Within PET-OMat-S (machine-learned potential), orthorhombic Hf2SeS (space group Imma, no. 74) is found to have a lowest optical phonon at the zone centre (negative if imaginary) of 72.15 cm⁻¹.
Within MACE-MPA-0 (machine-learned potential), trigonal CaScCu2Ga2 (space group P-3m1, no. 164) is found to have an elastic constant C44 of 26.73 GPa, a Poisson's ratio (Hill average) of 0.235, a longitudinal speed of sound in a polycrystal of 4.429 km/s, a transverse speed of sound in a polycrystal of 2.607 km/s and an elastic Debye temperature of 322.2 K.
Within rVV10, monoclinic CoFCl (space group P2_1/m, no. 11) (remark: without LO-TO splitting) is found to have a top optical phonon of 351 cm⁻¹.
Within MACE-MPA-0 (machine-learned potential), D022 VPt3 (space group I4/mmm, no. 139) (under biaxial strain of +1% in the (100) plane) is found to have an energy relative to the unstrained cell of 2.899 meV/atom and a mean in-plane stress, positive in tension of 3.022 GPa.
Within DFT (PBEsol), Rh3Zn2Sb (space group P-3m1) is found to have a bulk modulus of 193 GPa.
cinnabar-type CdTe (space group P3121) was studied in DFT (LDA) (remark: without LO-TO splitting), where its top optical phonon equals 177 cm⁻¹. Experimentally, CdTe (F-43m) has a highest zone-centre phonon of 141 cm⁻¹ (Raman scattering).
Within DFT (PBEsol), Sc4NSe3 (space group Cmmm) is found to have a calculated band gap of 0.00 eV.
trigonal GaAl2N3 (space group P-3m1, no. 164) (at 6 GPa) was studied in DFT (r2SCAN), where its change in volume equals -2.142 %.